Q: What does HSE06@PBE give for Cs2SnBr3I3 [Fmm2] (strained +3% in shear between [001] and [010])?
A: The computed band gap is 1.08 eV.
As measured, unstrained Cs2SnBr3I3 (cubic, Fm-3m) has a band gap of 1.43 eV.

Task: estimate the PBEsol result for ordered W0.5Mo0.5 [Cmmm] (-1% biaxial strain parallel to (100)).
Answer: cell volume per atom 15.3 Å³/atom

Task: estimate the PET-OMAD-S (machine-learned potential) result for HfMo3N4 [P-3m1].
Answer: shear modulus (VRH average) 181.7 GPa, aggregate Young's modulus Y (VRH) 458.0 GPa, elastic constant C11 482.2 GPa, elastic constant C12 197.8 GPa, elastic constant C13 221.7 GPa and elastic constant C33 657.9 GPa

Task: estimate the WC result for rhombohedral Sb [R-3m] (+2.25% biaxial strain in the (0001) plane, other dimensions held).
Answer: strain-induced change in total energy 11.55 meV atom⁻¹ and average in-plane stress (tensile positive) 2.629 GPa

Q: What does PBEsol give for ordered Sn0.1Si0.9 [I-4] (remark: doubtful)?
A: The low-frequency dielectric constant is 14.4.

Task: estimate the PET-MAD-S 1.6+D3(BJ) (machine-learned potential) result for ordered Mg0.375Cd0.625Te [Amm2] (Amm2-ordered, unlike-pair fraction 54%) (remark: without LO-TO splitting).
Answer: highest Γ-point phonon frequency 281 1/cm

Task: estimate the MACE-MPA-0 (machine-learned potential) result for ordered Cd0.5Zn0.5S [R3m].
Answer: ΔH_f -0.70 eV/atom

Q: What does r2SCAN+rVV10 give for ordered W0.75Mo0.25S2 [Imm2] (under uniaxial strain of -4.5% in the [100] direction)?
A: The computed band gap is 0.98 eV.
When W0.75Mo0.25S2 (alloy, P63/mmc) is measured, the band gap is 2.27 eV (1 layer, 300 K, scanning tunnelling spectroscopy).